{"compound": "YWN3", "space_group": "R3c", "system": "at 10 GPa", "method": "HSE06 hybrid DFT", "calculated VBM–CBM gap [eV]": 2.47}
{"compound": "FrICl₂", "space_group": "R3̄m", "method": "r2SCAN+D4", "calculated VBM–CBM gap [eV]": 2.54}
{"compound": "MoAl5", "space_group": "Amm2", "method": "HSE03", "calculated VBM–CBM gap [eV]": 0.00}
{"compound": "Zr₈HfTiGa₂", "space_group": "I4/mmm", "method": "HSE06 hybrid DFT", "calculated VBM–CBM gap [eV]": 0.00}
{"compound": "RbKMgH₄", "space_group": "I4mm", "system": "15 GPa", "method": "PBEsol+D3(BJ)", "calculated VBM–CBM gap [eV]": 3.71}
{"compound": "XeF₂", "space_group": "I4/mmm", "method": "revPBE0", "calculated VBM–CBM gap [eV]": 5.64}
{"compound": "Co₄Al₃Ge", "space_group": "P4/mmm", "system": "(001) biaxial strain, ε = -3%", "method": "BEEF-vdW", "calculated VBM–CBM gap [eV]": 0.00}
{"compound": "Nb₄SnC₂P", "space_group": "P6̄m2", "method": "HISS", "calculated VBM–CBM gap [eV]": 0.00}
{"compound": "Zn₂PtAg", "space_group": "P4/mmm", "method": "HSE06 hybrid DFT", "calculated VBM–CBM gap [eV]": 0.00}
{"compound": "HfZrNbTe6", "space_group": "P3m1", "system": "-0.8% biaxial strain in the (0001) plane", "method": "HSE03", "calculated VBM–CBM gap [eV]": 0.00}
{"compound": "CsRbMg₃SiAs₄", "space_group": "P2", "method": "HSE06 hybrid DFT", "calculated VBM–CBM gap [eV]": 1.74}
{"compound": "Ba₃SrNb₂O₉", "space_group": "P3̄m1", "system": "uniaxial strain ∥ [112̄0]: +1%", "method": "DD-RSH-CAM", "calculated VBM–CBM gap [eV]": 5.69}
{"compound": "SnZn3TeSe3", "space_group": "Pm", "method": "HSE06 hybrid DFT", "calculated VBM–CBM gap [eV]": 1.48}
{"compound": "skippenite (Bi₂Se₂Te)", "space_group": "R3̄m", "system": "applied [11̄00]–[112̄0] shear of +3.6%", "method": "HSE06+D3(BJ)", "calculated VBM–CBM gap [eV]": 0.94, "lab value": "unstrained Bi2Se2Te (alloy, R-3m): band gap 0.25 eV (ARPES at 10-80 K)"}
{"compound": "MgAg₆Al", "space_group": "P6̄m2", "method": "HSE06 hybrid DFT", "calculated VBM–CBM gap [eV]": 0.00}
{"compound": "Hf₂WPd", "space_group": "P4/mmm", "system": "uniaxial strain ∥ [110]: +3%", "method": "HSE06 hybrid DFT", "calculated VBM–CBM gap [eV]": 0.00}
{"compound": "Lu₂Te₃", "space_group": "P2₁/m", "method": "B3PW91", "calculated VBM–CBM gap [eV]": 1.85}
{"compound": "CaZn₄", "space_group": "I4/mmm", "method": "HSE06 hybrid DFT", "calculated VBM–CBM gap [eV]": 0.00}
{"compound": "Sr₂Au₃Ge", "space_group": "R3̄m", "system": "(0001) biaxial strain, ε = -1.5%", "method": "HISS", "calculated VBM–CBM gap [eV]": 0.00}
{"compound": "Li₂ZnBr₃Cl", "space_group": "Cm", "method": "HSE06 hybrid DFT", "calculated VBM–CBM gap [eV]": 5.10}
{"compound": "PdGa2", "space_group": "I4/mcm", "method": "DFT-LDA", "calculated VBM–CBM gap [eV]": 0.00}
{"compound": "CaCuO2", "space_group": "P4/mmm", "system": "-2% uniaxial strain along [100]", "method": "PBEsol+DMFT", "calculated VBM–CBM gap [eV]": 0.00, "lab value": "unstrained CaCuO2 (P4/mmm): band gap 1.5 eV"}
{"compound": "Mg₂CaBN₃", "space_group": "P6₃/mmc", "system": "(0001) biaxial strain, ε = -1%", "method": "LAK", "calculated VBM–CBM gap [eV]": 0.15}
{"compound": "Cs2TlCl3", "space_group": "Immm", "method": "SCAN0", "calculated VBM–CBM gap [eV]": 5.94}
{"compound": "Ba₂HfTiRh₂Sb₄", "space_group": "C222", "method": "DFT (PBEsol)", "calculated VBM–CBM gap [eV]": 0.00}
{"compound": "TiNb2Mo5", "space_group": "I4/mmm", "method": "r2SCAN meta-GGA", "calculated VBM–CBM gap [eV]": 0.00}
{"compound": "LaAlF₆", "space_group": "Fm3̄m", "method": "HSE06 hybrid DFT", "calculated VBM–CBM gap [eV]": 9.27}
{"compound": "SnGeSi₄", "space_group": "I4̄m2", "system": "-2.25% biaxial (001) strain at constant perpendicular cell length", "method": "HSE06 hybrid DFT", "calculated VBM–CBM gap [eV]": 0.73}
{"compound": "NiCu4", "space_group": "I4/m", "system": "on the lattice of PdCu4", "method": "MS-B86bl", "calculated VBM–CBM gap [eV]": 0.00, "lab value": "unstrained Cu0.8Ni0.2 (alloy): band gap 0 eV (metallic, no gap)"}
{"compound": "WPd₃", "space_group": "I4/mmm", "system": "uniaxial strain ∥ [110]: -1%", "method": "WC", "calculated VBM–CBM gap [eV]": 0.00}
{"compound": "Ge₂BO₃Br", "space_group": "P321", "method": "optB88-vdW", "calculated VBM–CBM gap [eV]": 3.03}
{"compound": "InGeTe2", "space_group": "R-3m", "system": "+1% uniaxial strain along [1-100], other dimensions held", "method": "vdW-DF3-opt1", "calculated VBM–CBM gap [eV]": 0.00}